Calculated properties

compound, space group, case, functional, average atomic volume at the PBE+MBD-FI level of theory [Å³ per atom], lattice energy E_latt (PBE+MBD-FI) [kJ/mol], experiment
antimony pentachloride, "P63/mmc, no. 194", "scheme: MBD-FI, parts: molecules", PBE+MBD-FI, 34.12, 41.7, volume 32.43 Å³/atom (diffraction)